Simulation summary

- ordered Ta0.5Nb0.5W (space group No. 10): PBEsol volume 16 Å³/atom
- Mg5ZnS6 (space group C2/m): HSE06@PBE calculated band gap 2.9 eV
- Ta2W3MoN6 (space group Amm2): PBE density of states within about 0.4 eV of the Fermi level 0.453 states/eV per atom
- zinc-blende gallium antimonide (space group No. 216): LDA (remark: without LO-TO splitting) highest zone-center phonon 228 cm-1 [experiment: highest zone-centre phonon = 225.6 cm⁻¹ (zinc blende, Raman scattering)]
- Al1 Ga1 O3 (space group No. 148), P = 4.5 GPa: PBEsol hole mass (harmonic mean over directions) 1.579 m_e
- ordered Zn0.5Cd0.5In2Se4 (space group No. 5): PBEsol calculated band gap 0.9 eV
- O4 V1 W1 (space group No. 51), uniaxial strain ε = +0.5% along [100]: PBE density of states within about 0.4 eV of the Fermi level 0.515 states/eV per atom, spin polarisation near the Fermi level 30.06 %, largest spin moment on one atom 1.400 μB, energy relative to the unstrained cell 0.069 meV/atom, uniaxial stress, positive in tension 0.137 GPa
- Hg2 S1 Te2 Zn1 (space group No. 156): PBE density 6.704 g/cm³, mean distance to the nearest neighbour 2.677 Å, lattice constant a 4.430 Å, lattice constant c 10.99 Å, mean distance from the Hg site to its 4 nearest neighbours 2.789 Å
- Au1 Bi4 Gd2 (space group No. 115): PBEsol lattice constant a 4.566 Å, lattice constant c 9.414 Å, density 11.40 g/cm³, mean distance to the nearest neighbour 3.025 Å
- In1 N3 Sc1 Y1 (space group No. 44): PET-OMat-S+D3(BJ) (machine-learned potential) formation energy -1.3 eV/atom
- Nb2MoVO8 (space group Pm), +2% uniaxial strain along [100]: r²SCAN density of states within about 0.4 eV of the Fermi level 0.366 states/eV per atom, spin polarisation near the Fermi level 43.93 %, largest spin moment on one atom 1.623 μB
- cadmium orthosilicate (Cd2SiO4) (space group No. 139), keeping the Ca2SiO4 lattice: HSE06@PBE calculated band gap 2.2 eV
- pyrochlore silver tantalate (space group No. 227), (110) in-plane biaxial strain of -1.2%: r²SCAN (remark: doubtful) hole mass (harmonic mean over directions) 1.143 m_e
- WMo2ReS8 (space group Imm2), +2.4% biaxial strain in the (010) plane: PBE+D3(BJ) lattice constant a 3.216 Å, lattice constant b 23.87 Å, lattice constant c 5.576 Å, density 6.352 g/cm³, mean distance to the nearest neighbour 2.405 Å, shortest distance from Mo to its first shell of neighbours 2.414 Å
- Mg5In (space group P-62m), +1.6% biaxial strain in the (0001) plane: PET-MAD-S 1.6 (machine-learned potential) energy relative to the unstrained cell 2.321 meV/atom, mean in-plane stress, positive in tension 1.054 GPa
- β-Ge3N4 (space group P63/m), -1.5% uniaxial strain along [1-100]: PBEsol mean transverse strain 0.458 %
- Al2NP (space group Amm2): LDA calculated band gap 0.0 eV
- Mn2PtPd5 (space group P4/mmm), +1.6% biaxial strain in the (110) plane: WC density of states within about 0.2 eV of the Fermi level 1.060 states/eV per atom, spin polarisation near the Fermi level 5.99 %, largest spin moment on one atom 3.882 μB
- ordered Sr0.5Ba0.5TiO3 (space group No. 123): PBEsol electron effective mass 0.56 m_e
- Al3 N8 V3 (space group No. 174), uniaxial strain ε = +1.6% along [1-100]: PBEsol energy relative to the unstrained cell 1.140 meV/atom, uniaxial stress, positive in tension 1.908 GPa
- ordered W0.5Mo0.5S1.5Se0.5 (space group No. 8): PBE+D3(BJ) (remark: doubtful) electron effective mass 0.57 m_e
- Cd1 Ga2 Ge1 N4 (space group No. 82), +1.5% (001) biaxial strain, out-of-plane dimension fixed: SevenNet-l3i5 (machine-learned potential) energy relative to the unstrained cell 6.194 meV/atom, mean in-plane stress, positive in tension 5.065 GPa
- Na2 O4 Sn1 Zn1 (space group No. 2): PBEsol energy relative to the C2/m order -2.593 meV/atom
- arsenic telluride (As2Te3), two-dimensional structure: GLLB-SC electron effective mass 0.12 m_e